First-principles data

[DFT-r2SCAN] Nb3Co8Al (R3m): density of electronic states g(E) within roughly 0.4 eV on either side of the Fermi level = 1.033 states/eV per atom, spin polarization near the Fermi level = -16.61 %, largest local magnetic moment (spin contribution) = 1.579 μB
[PET-OMAD-S (machine-learned potential)] Ta3Nb2N5 (Amm2, no. 38): formation energy = -1.4 eV atom⁻¹
[DFT-PBE] GaAlBi2 (P-4m2, no. 115): incompressibility = 37 GPa
[DFT (LDA)] W2TiGeSi5 (I4mm, no. 107), +1% (001) biaxial strain: density of electronic states g(E) within roughly 0.2 eV on either side of the Fermi level = 0.245 states/eV per atom
[DFT-r2SCAN] HfZrSe2Te2, sheet: electron affinity χ = 4.9 eV
[PET-MAD-S 1.6 (machine-learned potential)] Ca3BN2Br3 (R32, no. 155): elastic modulus C44 = 11.05 GPa, VRH Poisson's ratio = 0.246, polycrystalline longitudinal sound velocity = 3.550 km/s, isotropic aggregate V_S = 2.061 km/s, θ_D^el = 233.2 K
[MEAM (force field)] Ti3Ni3Al2 (Pm, no. 6), +2% uniaxial deformation along [001]: mean atomic volume = 14 Å³/atom
[DFT-PBEsol] VO2 (I4/mmm, no. 139), magnetic ordering: ferromagnetic: mean atomic volume = 23 Å³/atom; vs experiment: VO2 (P21/c): volume = 9.79 Å³/atom (diffraction)
[DFT-PBEsol] MgCd3O4 (Pmm2), at 10 GPa: mean atomic volume = 12 Å³/atom
[DFT-PBEsol] PbSe, sheet: ionization potential (IP) = 4.4 eV
[PET-OMat-S (machine-learned potential)] MnRhNiSi (F-43m, no. 216): elastic modulus C11 = 147.1 GPa, elastic modulus C12 = 212.1 GPa, elastic modulus C44 = 65.85 GPa
[DFT-PBEsol] HfW2MoN4 (P-3m1, no. 164), -1.2% (11-20) biaxial strain: mean atomic volume = 10 Å³/atom
[DFT-PBEsol] TlYS2 (R-3m, no. 166): crystallographic density D_x = 5.926 g/cm3, average nearest-neighbor distance ⟨d_NN⟩ = 2.839 Å, cell length a = 3.961 Å, unit-cell parameter c = 22.11 Å, mean bond length between the Y site and its 6 nearest neighbours = 2.728 Å; vs experiment: a = 4.04, c = 22.47 Å (alpha-NaFeO2 type)
[DFT-PBE] Hf2Ti2CN3 (R-3m, no. 166): density of electronic states g(E) within roughly 0.2 eV on either side of the Fermi level = 0.323 states/eV per atom
[GFN1-xTB (tight binding)] Ga2PAs (P-4m2, no. 115), fixed In2PAs cell (remark: without LO-TO splitting): highest Γ-point phonon frequency = 231 cm⁻¹
[PET-OMAD-S (machine-learned potential)] Li6SiMoO8 (Pm, no. 6): G_Hill = 36.28 GPa, Young's modulus (Voigt–Reuss–Hill average) = 91.41 GPa, VRH Poisson's ratio = 0.260, polycrystalline longitudinal sound velocity = 6.207 km/s, isotropic aggregate V_S = 3.536 km/s, θ_D^el = 534.3 K
[DFT-PBEsol] ScGeSe2I (I-4m2, no. 119), -2.4% (001) biaxial strain: E_strain = 7.395 meV atom⁻¹, average in-plane normal stress (+ tensile, − compressive) = -1.769 GPa
[rev-vdW-DF2] WMo3S3Te5 (Pm, no. 6), +0.8% (001) biaxial strain: computed direct band gap = 0.884 eV
[DFT-PBEsol] RbCaInP2 (P-4m2), +2.4% biaxial strain in the (001) plane: cell length a = 4.731 Å, unit-cell parameter c = 7.689 Å, crystallographic density D_x = 2.917 g/cm3, average nearest-neighbor distance ⟨d_NN⟩ = 2.880 Å, smallest first-neighbour distance of phosphorus = 2.751 Å, longest P bond length in the first coordination shell = 2.751 Å
[PBE+D3(BJ)] MoSSe (P3m1, no. 156): mean atomic volume = 18 Å³/atom
[r2SCAN0] rock-salt CdO: computed direct band gap = 2.976 eV; vs experiment: smallest direct gap = 2.28 eV (100 K, thermoreflectance)
[DFT-PBEsol] LaRe3Si2 (P6/mmm, no. 191), +1% (0001) biaxial strain (remark: doubtful: the k-mesh, or the interpolation on it, may be too coarse): density of electronic states g(E) within roughly 0.2 eV on either side of the Fermi level = 0.836 states/eV per atom
[SevenNet-l3i5 (machine-learned potential)] NiWMoAl (F-43m, no. 216): formation energy = 0.0 eV atom⁻¹
[DFT-r2SCAN] CuAu-type InGaAs2, (001) plane strained biaxially by +1.6%, remaining dimensions unchanged (remark: without LO-TO splitting): highest Γ-point phonon frequency = 239 cm⁻¹
[MACE-MPA-0 (machine-learned potential)] PtNi3Ge2Si2 (Pm, no. 6): formation energy = -0.4 eV atom⁻¹
[LAK] cubic CsPbBr3 (Pm-3m): reciprocal of the direction-averaged inverse hole effective mass = 0.214 m0; vs experiment: CsPbBr3 (Pnma): hole mass = 0.24 m_e (single crystal, angle-resolved photoelectron spectroscopy)
[DFT-r2SCAN] Pb2GeSiO8 (Cmm2, no. 35): lowest q = 0 optical phonon frequency ν_opt (minus sign if imaginary) = 85.08 cm⁻¹
[DFT-PBEsol] InAl2GaPAs3 (Pm, no. 6), +0.5% (001) biaxial strain: longest P bond length in the first coordination shell = 2.548 Å, out-of-plane strain ε_⊥ for the (001) orientation = -0.285 %
[DFT-PBE] AlBNP (P3m1): formation energy = -0.7 eV atom⁻¹
[PET-OMat-S (machine-learned potential)] Fe3Co3Ga2C (P4mm, no. 99): elastic modulus C44 = 96.51 GPa
[DFT-PBE] Nb3Sb (Pm-3n), +1% uniaxial strain along [110]: E_strain = 1.156 meV atom⁻¹, stress along the uniaxial loading direction (positive for tension) = 2.034 GPa
[r2SCAN+D3(BJ)] InB5P6 (Amm2): density of electronic states g(E) within roughly 0.4 eV on either side of the Fermi level = 0.090 states/eV per atom